Simulation summary

formula; space group; case; theory; remark; result; experiment
orthorhombic VOTe; Pmn2_1, orthorhombic; -; DFT (r2SCAN); -; "N(E) within ~0.2 eV of E_F 0.322 states/eV per atom; near-E_F spin polarization 73.15 %; maximum local spin moment 1.652 μB"; -
Ru2Co; C2/c; -; TPSS; -; N(E) within ~0.2 eV of E_F 1.052 states/eV per atom; -
hexagonal NbP; P6_3/mmc, hexagonal; NiAs-type starting geometry; DFT-LDA; -; "N(E) within ~0.2 eV of E_F 0.422 states/eV per atom; energy relative to the I41md phase 55.60 meV/atom"; -
Mn2AlB2 MAB phase; Cmmm, orthorhombic; -; DFT (PBE); -; "N(E) within ~0.2 eV of E_F 0.507 states/eV per atom; near-E_F spin polarization 30.08 %; maximum local spin moment 0.410 μB"; ordered moment 0.71 μB (for Mn, at 1.6 K, by neutron diffraction)
NbSSe; -; sheet, -0.75% biaxial strain in its plane; GFN1-xTB (tight binding); -; "N(E) within ~0.2 eV of E_F 1.518 states/eV per atom; strain energy E_s 0.551 meV/atom; average in-plane stress σ_2D (+ tensile, − compressive) -0.530 N/m"; -
CsCl-type LiAg; Pm-3m; -1% uniaxial strain along [110]; vdW-DF-C09; -; "N(E) within ~0.2 eV of E_F 0.288 states/eV per atom; strain energy E_s 0.395 meV/atom; axial stress under uniaxial loading (tensile positive) -0.576 GPa"; -
hexagonal NbReS2Se2; P-6m2, hexagonal; +1.5% (0001) biaxial strain; r2SCAN+rVV10; -; N(E) within ~0.2 eV of E_F 0.666 states/eV per atom; -
LaSn2Ge2; P-3m1; -; RPBE; -; N(E) within ~0.2 eV of E_F 0.567 states/eV per atom; -
monoclinic TiTaSiGe; Cm, monoclinic; shear strain of +5.4% between the [001] and [010] directions; DFT (PBE); -; "N(E) within ~0.2 eV of E_F 0.498 states/eV per atom; avg. Fermi velocity v_F 4.330 10⁵ m/s; strain energy E_s 7.967 meV/atom; shear stress component 2.904 GPa"; -
cubic Cr3Ga; Pm-3n, cubic; -; DFT (PBE); -; N(E) within ~0.2 eV of E_F 0.660 states/eV per atom; -
HgSnNP; P-6m2; -; DFT-LDA; -; "N(E) within ~0.2 eV of E_F 0.705 states/eV per atom; avg. Fermi velocity v_F 3.657 10⁵ m/s"; -
trigonal Cs2TiWBr6; P-3m1, trigonal; -; DFT (PBEsol); doubtful; N(E) within ~0.2 eV of E_F 0.291 states/eV per atom; -
rhombohedral Fe4PtNi2; R-3m, rhombohedral; keeping the Fe4CoNi2 lattice; DFT (PBE); -; "N(E) within ~0.2 eV of E_F 1.083 states/eV per atom; near-E_F spin polarization -64.13 %; maximum local spin moment 2.718 μB"; -
monoclinic RuRh; C2/m, monoclinic; -; SCAN; -; "N(E) within ~0.2 eV of E_F 1.074 states/eV per atom; avg. Fermi velocity v_F 5.354 10⁵ m/s"; -
TiN; -; +1.5% (110) biaxial strain; RPBE; -; "N(E) within ~0.2 eV of E_F 0.439 states/eV per atom; avg. Fermi velocity v_F 6.799 10⁵ m/s"; -
Heusler MnPd2Sb; Fm-3m; -; MS2; -; "N(E) within ~0.2 eV of E_F 0.369 states/eV per atom; avg. Fermi velocity v_F 6.110 10⁵ m/s; near-E_F spin polarization -7.96 %; maximum local spin moment 4.075 μB"; ordered moment 4.4 μB (for Mn, magnetic and neutron diffraction study)
trigonal Ru3SiGe4; P3m1, trigonal; -2.25% (0001) biaxial strain, out-of-plane dimension fixed; DFT (PBEsol); -; "N(E) within ~0.2 eV of E_F 0.693 states/eV per atom; strain energy E_s 14.74 meV/atom; mean in-plane stress σ_∥ (positive = tensile) -6.214 GPa"; -
CsCl-type CoAl; -; uniaxial [001] strain of +2.25%; DFT (PBEsol); -; "N(E) within ~0.2 eV of E_F 0.427 states/eV per atom; strain energy E_s 3.896 meV/atom; axial stress under uniaxial loading (tensile positive) 4.320 GPa"; -
PtSe; -; 2D form, keeping the PtTe lattice; DFT (r2SCAN); -; N(E) within ~0.2 eV of E_F 0.685 states/eV per atom; -
Ta3SnSe8; -; sheet; DFT (PBEsol); -; N(E) within ~0.2 eV of E_F 0.424 states/eV per atom; -
Cr2Fe2C; P4/mmm; -; DFT (PBEsol); doubtful: the average over energy may be far from the value at the Fermi level itself, and can even change the other way; N(E) within ~0.2 eV of E_F 0.885 states/eV per atom; -
Pd2PtNiGe2; P-6m2; -; DFT (PBEsol); -; N(E) within ~0.2 eV of E_F 0.524 states/eV per atom; -
tetragonal BaSrZrNbO6; P4mm, tetragonal; -1.2% (100) biaxial strain; DFT (PBE); -; "N(E) within ~0.2 eV of E_F 0.223 states/eV per atom; strain energy E_s 4.774 meV/atom; mean in-plane stress σ_∥ (positive = tensile) -4.331 GPa"; -
orthorhombic In4O4TeSe; Cmmm, orthorhombic; keeping the Bi4O4TeSe lattice; DFT (PBEsol); -; N(E) within ~0.2 eV of E_F 0.266 states/eV per atom; -